Calculated properties

Within GGA-PBEsol, CsLuO2 [P63/mmc, #194] (at the lattice parameters of RbLuO2) (remark: without LO-TO splitting) is found to have a highest optical phonon frequency at Γ of 514 cm-1.
Within GGA-PBEsol, CoGe2 [Pnnm, #58] (remark: without LO-TO splitting) is found to have a highest optical phonon frequency at Γ of 305 cm-1.
Within GGA-PBEsol, LaAu5 [F-43m, #216] (remark: without LO-TO splitting) is found to have a highest optical phonon frequency at Γ of 216 cm-1.
Li2MgBr4 [Cmmm, #65] (under +2.25% shear between [100] and [001]) was studied in HSE06 hybrid DFT (remark: without LO-TO splitting), where its highest optical phonon frequency at Γ equals 335 cm-1.
Cs2TlVSe4 [I-42m, #121] ([110] axis strained by -2.25%, remaining dimensions unchanged) was studied in HSE06 hybrid DFT (remark: without LO-TO splitting), where its highest optical phonon frequency at Γ equals 388 cm-1.
Within PET-OMAD-S (machine-learned potential), InAl4AsSb4 [R3m] (on the lattice of GaAl4AsSb4) (remark: without LO-TO splitting) is found to have a highest optical phonon frequency at Γ of 362 cm-1.
L12 TiIr3 [Pm-3m] was studied in rev-vdW-DF2 (remark: without LO-TO splitting), where its highest optical phonon frequency at Γ equals 215 cm-1.
Within GGA-PBEsol, HfAuCuZn [F-43m, #216] (remark: without LO-TO splitting) is found to have a highest optical phonon frequency at Γ of 155 cm-1.
Within BLYP, Ba2GeTe2F2 [P-4m2, #115] (remark: without LO-TO splitting) is found to have a highest optical phonon frequency at Γ of 234 cm-1.
PtCoSi2 [P21, #4] was studied in MACE-MPA-0 (machine-learned potential) (remark: without LO-TO splitting), where its highest optical phonon frequency at Γ equals 341 cm-1.
Y3Zn2Si [P4/mmm, #123] was studied in GGA-PBEsol (remark: without LO-TO splitting), where its highest optical phonon frequency at Γ equals 259 cm-1.
Within r2SCAN meta-GGA, chalcopyrite CuGaSe2 [I-42d] (at 1 GPa) (remark: without LO-TO splitting) is found to have a highest optical phonon frequency at Γ of 250 cm-1. Experimentally, CuGaSe2 (I-42d) at ambient pressure has a highest zone-centre phonon of 257 cm⁻¹ (polarised infrared reflectivity).
2H-WSe2 (under +4.5% shear between [11-20] and [0001]) was studied in DFT-LDA (remark: without LO-TO splitting), where its highest optical phonon frequency at Γ equals 311 cm-1. Measurements on unstrained WSe2 (P63/mmc) find a highest zone-centre phonon of 310 cm⁻¹ (resonant Raman scattering).
Within HSE06 hybrid DFT, TaTi2SiC4 [P3m1, #156] (under uniaxial strain of -0.8% in the [0001] direction) (remark: without LO-TO splitting) is found to have a highest optical phonon frequency at Γ of 780 cm-1.
Within GGA-PBEsol, ScBiSbInO6 [R3, #146] (pressurized to 8 GPa) (remark: without LO-TO splitting) is found to have a highest optical phonon frequency at Γ of 675 cm-1.
LuBS3 [C2/m, #12] was studied in PET-OMAD-S (machine-learned potential) (remark: without LO-TO splitting), where its highest optical phonon frequency at Γ equals 684 cm-1.